We ran PBE+U on Gd2CdP2 (Cmc21, No. 36) and found that its magnetic moment per atom is 0.00 Bohr magnetons per atom.
When L21 Ni2MnIn is calculated with PBE, the magnetic moment per atom is 1.07 Bohr magnetons per atom. In experiments on Ni2MnIn (Fm-3m), the saturation moment per atom is 1.085 μB (low-temperature magnetization).